| Compound | Symmetry | System | measured | Method | Remark | Result |
|---|---|---|---|---|---|---|
| IrO2 | P42/mnm | +2% uniaxial strain along [100] | unstrained IrO2 (P42/mnm): volume 10.68 Å³/atom (diffraction) | DFT-LDA | - | atomic volume 10.4 Å³ per atom |
| OsSi4Sb4 | P1 | - | - | PET-OMAD-S (machine-learned potential) | - | E_f 0.06 eV per atom |
| ordered W0.5Mo0.5Rh | Pmm2 | - | - | AM05 | doubtful: it includes the strain energy of another functional's geometry | E_f -0.20 eV per atom |
| Zn2MgSe3 | P-4m2 | - | - | r²SCAN | - | CBM effective mass 0.16 m_e |